{"formula": "Ca4Hf3ZrTe12", "sg": "P-1", "xc": "PET-MAD-S 1.6 (machine-learned potential)", "ΔHf [eV per atom]": -1.3}
{"formula": "triclinic KLi₆NaO₈Pb₂", "sg": "P1, No. 1", "xc": "DFT-LDA", "remark": "doubtful: it includes the strain energy of another functional's geometry", "ΔHf [eV per atom]": -1.9}
{"formula": "Ta5NbC2N4", "sg": "Imm2", "xc": "GGA-PBE", "ΔHf [eV per atom]": -0.9}
{"formula": "orthorhombic tungsten molybdenum carbide (WMoC)", "sg": "P2₁2₁2, No. 18", "xc": "GGA-PBEsol", "ΔHf [eV per atom]": -0.2}
{"formula": "rhombohedral scandium indium nitride (Sc₃In₂N₅)", "sg": "R3̄m, No. 166", "xc": "DFT-LDA", "ΔHf [eV per atom]": -1.3}
{"formula": "Zr3CN2", "sg": "P6322", "xc": "GGA-PBEsol", "ΔHf [eV per atom]": -1.5}
{"formula": "SrCaPt6O8", "sg": "Pm-3", "xc": "r²SCAN", "remark": "doubtful: it includes the strain energy of another functional's geometry", "ΔHf [eV per atom]": -1.3}
{"formula": "orthorhombic sodium magnesium chloride (Na₂MgCl₄)", "sg": "Pbam, No. 55", "xc": "GGA-PBEsol", "ΔHf [eV per atom]": -1.9}
{"formula": "monoclinic GeHf₂N₈Si₂Sn", "sg": "Pm, No. 6", "xc": "GGA-PBE", "ΔHf [eV per atom]": -0.8}
{"formula": "orthorhombic MgNa₂SSe", "sg": "I2₁2₁2₁, No. 24", "xc": "GGA-PBEsol", "ΔHf [eV per atom]": -1.1}
{"formula": "CuPt-ordered AsGa₂P", "xc": "PET-OMAD-S (machine-learned potential)", "ΔHf [eV per atom]": -0.3}
{"formula": "Be3La2P4", "sg": "P-6m2", "xc": "GGA-PBE", "ΔHf [eV per atom]": -0.7}
{"formula": "trigonal ReS₆Se₂W₃", "sg": "P3m1, No. 156", "xc": "SevenNet-0 (machine-learned potential)", "remark": "doubtful: it includes the strain energy of another functional's geometry", "ΔHf [eV per atom]": -0.7}
{"formula": "β-silicon nitride", "xc": "DFT-LDA", "ΔHf [eV per atom]": -1.5, "observed": "formation enthalpy = -828 kJ/mol (powder, 298.15 K, fluorine combustion calorimetry)"}
{"formula": "C15 Cu₂Mg", "xc": "DFT-LDA", "ΔHf [eV per atom]": -0.1, "observed": "formation enthalpy = -35 kJ/mol, or -0.121 eV/atom (C15)"}
{"formula": "BiS₃Sb", "case": "atomically thin sheet", "xc": "LAK", "remark": "doubtful: it includes the strain energy of another functional's geometry", "ΔHf [eV per atom]": -0.3}